According to PBE+D3(BJ), WSeTe (space group No. 187) has a volume of 22 Å³/atom.
At the r2SCAN level, Ti2TaVS8 (space group Cmm2) shows a density of states within about 0.4 eV of the Fermi level of 0.368 states/eV per atom, a spin polarisation near the Fermi level of 66.22 % and a largest spin moment on one atom of 1.409 μB.
At the PBE level, AuSe3 (space group No. 123) shows a density of states within about 0.2 eV of the Fermi level of 0.441 states/eV per atom and a mean Fermi velocity of 11.21 10⁵ m/s.
At the PBE+D3(BJ) level, InAuI4 (space group No. 164) shows a volume of 33 Å³/atom.
According to LDA, Al2CS (space group R3m) (-1% uniaxial strain along [11-20]) (remark: without LO-TO splitting) has a top optical phonon of 751 cm-1.
At the PET-MAD-S 1.6 (machine-learned potential) level, TiAlPbLaO6 (space group No. 131) (-3% biaxial strain in the (001) plane) shows a volume of 11 Å³/atom.
In experiments on unstrained AgCl (Fm-3m), the band gap is 3.0 eV. According to PBE, rock-salt AgCl (on the lattice of NaCl) has a computed band gap of 0.9 eV.
According to PET-MAD-S 1.6 (machine-learned potential), Pt2TiHfS8 (space group No. 12) has a lowest optical phonon at the zone centre (negative if imaginary) of -76.80 cm⁻¹.